Al2GaN2As (P3m1) was studied in HSE06, where its heat of formation equals -0.63 eV per atom.
In the lab, BP (F-43m) shows a smallest direct gap of 4.25 eV (film, photo- and electroreflectance). Within HSE06, wurtzite BP (under biaxial strain of +2.25% in the (11$\bar{2}$0) plane) is found to have a calculated E$_g$^dir of 3.326 eV, an elastic strain energy of 16.66 meV/atom and a mean in-plane normal stress in the tension-positive convention of 9.835 GPa.